Calculated properties

According to DFT (r2SCAN), Fe4Co3Ni (Cmmm) has a magnetic moment per atom of 2.29 μ_B/atom.
At the DFT (r2SCAN) level, Ge2Si3 (Imm2) (uniaxial strain ∥ [001]: +1%) (remark: doubtful) shows a CBM effective mass of 0.27 m0.
When Mn4Ta2O9 (P-3c1) is measured, the ordered moment is 4.8 μB (trigonal corundum-derived, for Mn, 1 K, powder neutron diffraction). At the DFT (r2SCAN) level, Mn4Ta2O9 (P-3c1) shows a largest atomic spin magnetic moment of 4.520 μ_B.
Experiment gives C (Fd-3m) a volume of 5.67 Å³/atom (313 K, diffraction). At the PBE+D3 level, BC8 C shows a V/N of 5.6 A^3/atom.
According to optB88-vdW, AgAuS (Cmcm) (remark: doubtful: it relaxed to a cell whose proportions differ from the given one's by over 8%) has a CBM effective mass of 0.09 m0.
At the DFT (PBE) level, Pd4Se (P-42_1c) (uniaxial strain ∥ [001]: +1.5%) shows a density of states within about 0.2 eV of the Fermi energy of 0.492 states/eV per atom, an elastic strain energy of 0.755 meV per atom and a uniaxial stress (tension positive) of 0.982 GPa.
According to DFT (PBE), SnGe3 (R3m) (shear strain of +1.5% between the [0001] and [1-100] directions) has a computed band-gap energy of 0.00 eV.
At the HSE06@PBE level, HgZn3S4 (P-4m2) (under biaxial strain of -1.2% in the (001) plane) shows a computed smallest valence-to-conduction band gap at the same k-point of 2.257 eV.
According to DFT (PBEsol), ZrNbTi2Si4 (Pmm2) has a unit-cell edge length a of 3.641 angstrom, a length of lattice vector b of 7.585 angstrom, a c-axis lattice parameter of 4.446 angstrom, a density ρ of 5.305 g/cm³, an average nearest-neighbor distance of 2.613 angstrom and a minimum distance from Nb to its nearest neighbors of 2.596 angstrom.
At the revTPSS level, LiLu4AlSe8 (F-43m) (+2.4% biaxial strain in the (110) plane) shows a CBM effective mass of 0.28 m0.
According to DFT (PBEsol), Hf3Ti3AuAl2 (Amm2) has a formation energy per atom of -0.27 eV per atom.
According to DFT (r2SCAN), AlAgSTe (Pmm2) (remark: doubtful) has an orientationally averaged effective hole mass (harmonic average) of 0.436 m0.